DFT results

Formula  Space group  Case  Theory  Result  experiment
Kr  P63/mmc  -  HSE06+D3  crystallographic density D_x 2.503 g/cc; nearest-neighbor distance averaged over all atoms 4.282 Å; unit cell dimension a 4.282 Å; cell length c 7.002 Å; minimum nearest-neighbour distance for Kr 4.282 Å  Kr (P63/mmc): a = 4 Å (film, 26 K); Kr (fcc, Fm-3m): density = 3.07 g/cm³
tetragonal MnNi₅Ga₄  P4/mmm  pressurized to 10 GPa  DFT-PBEsol  mean density of states in a window of roughly ±0.2 eV centred on E_F 0.509 states/eV per atom; near-E_F spin polarization -7.53 %; largest atomic spin magnetic moment 3.174 μ_B  -